DFT results

We ran N12 on In4BNP4 (R3m) (-3.6% strain along [0001], no Poisson relaxation) and found that its strain energy E_s is 16.92 meV/atom and its uniaxial stress (+ tensile, − compressive) is -7.430 GPa. When Zr3S2Se2Te2 (P-3m1) (P-3m1 chemical order, 17% hetero-pairs) is calculated with r2SCAN+D3(BJ), the density of states N(E) averaged over approximately E_F ± 0.4 eV is 0.239 states/eV per atom and the configurational energy relative to the ordered P3m1 structure containing 33% unlike pairs is 1.717 meV/atom. When LiCu2TaSeS3 (Ima2) is calculated with sX-LDA, the theoretical E_gap is 2.48 eV. We ran SevenNet-0 (machine-learned potential) on TaPd7 (Fm-3m) and found that its min. optical phonon freq. at Γ (imag. as negative) is 61.44 cm⁻¹. When rocksalt cesium chloride is calculated with r2SCAN, the Poisson's ratio (Voigt–Reuss–Hill average) is 0.316, the longitudinal wave velocity of the polycrystalline aggregate is 2.656 km s⁻¹, the polycrystalline transverse sound velocity is 1.378 km s⁻¹ and the Debye temperature (elastic) is 131.1 K. When CsCl (CsCl type, Pm-3m) is measured, the longitudinal speed of sound is 2.82 km/s (286 K, Hill average from single-crystal constants, ultrasonic pulse) and the transverse speed of sound is 1.576 km/s (293 K, Hill average from single-crystal constants, ultrasonic pulse). When CsCl (Pm-3m) is measured, the Poisson's ratio is 0.27 and the Debye temperature is 175 K (from measurements near half the Debye temperature). We ran rev-vdW-DF2 on MoOBrCl3 (P1) and found that its average volume per atom is 23.7 Å3/atom. When Ca2GeO4 (Ama2) is calculated with SCAN, the CBM effective mass is 0.43 m₀. We ran HSE06 on Sc4AsTeSeS (P2/m) and found that its density of states N(E) averaged over approximately E_F ± 0.4 eV is 0.365 states/eV per atom. We ran PBEsol+SOC on HfCrPd6 (P4/mmm) and found that its theoretical E_gap is 0.00 eV. When CsBaH3 (Pm-3m) is calculated with LAK, the theoretical E_gap is 2.57 eV. When Co2Pt2NiAl (C2/m) (spins 120° spiral) is calculated with vdW-DF2, the density of states N(E) averaged over approximately E_F ± 0.4 eV is 1.590 states/eV per atom, the largest single-site spin moment (m_max) is 1.246 μ_B and the energy relative to the state initialized with parallel spins is 152.2 meV per Co atom. We ran r2SCAN on lanthanum monogermanide (P6_3/mmc) (initially wurtzite) and found that its crystal density is 4.676 g cm⁻³, its mean nearest-neighbor separation is 3.000 Å, its unit-cell parameter a is 5.378 Å, its cell length c is 6.000 Å and its minimum distance from La to any other atom is 3.000 Å. We ran HSE03+SOC on SnSTe (P21/m) and found that its theoretical E_gap is 0.00 eV. When 2H-barium nickelate (P6_3/mmc) (under biaxial strain of +2% in the (0001) plane, other dimensions fixed) is calculated with r2SCAN (remark: doubtful: two programs disagree under PBEsol), the strain energy E_s is 6.533 meV/atom. When indium oxide (Pnma) is calculated with HSE06, the theoretical minimum vertical band gap is 1.685 eV. When In2O3 (cubic bixbyite, Ia-3) is measured, the band gap is 2.7 eV (single crystal, photoemission). We ran r2SCAN+rVV10 on Li2ThBi2 (P-3m1) (under 3 GPa) and found that its hole effective mass (harmonic mean over directions) is 0.275 m₀. We ran HSE06 on Fe5Co2Ni (R3m) and found that its magnetization M is 2.47 μ_B/atom. When WIrNi4 (F-43m) (biaxial ε_∥ = -0.5%, (001) plane) is calculated with MACE-MPA-0 (machine-learned potential), the strain energy E_s is 1.004 meV/atom and the mean biaxial stress (tension positive) is -2.699 GPa. We ran LDA on SnTiCl6 (Fm-3m) and found that its formation enthalpy is -1.51 eV per atom. We ran WC on PtSi4 (Ccce) (under 2.5 GPa) and found that its theoretical E_gap is 0.00 eV. We ran r2SCAN on MoSn2S2Se4 (P3m1) and found that its density of states N(E) averaged over approximately E_F ± 0.2 eV is 0.189 states/eV per atom. We ran MACE-MPA-0 (machine-learned potential) on NaBaCoH6 (F-43m) and found that its average volume per atom is 12.3 Å3/atom. When half-Heusler UPtSn is calculated with r2SCAN, the average volume per atom is 24.7 Å3/atom. Measurements on UPtSn (F-43m) find a volume of 24.14 Å³/atom (diffraction). We ran r2SCAN+D3(BJ) on BrI (Cmcm) (biaxial ε_∥ = -3%, (001) plane) and found that its CBM effective mass is 0.78 m₀.